In experiments on Mg0.25Zn0.75O (alloy, wurtzite, P63mc), the band gap is 3.8 eV (film, 300 K, optical absorption). orthorhombic ordered Mg0.25Zn0.75O (space group Amm2) (-2.4% biaxial strain in the (010) plane) was studied in SCAN, where its computed VBM–CBM gap equals 1.65 eV.

monoclinic MgIn2S2Se2 (space group C2) was studied in PBE0@PBE, where its computed VBM–CBM gap equals 3.08 eV.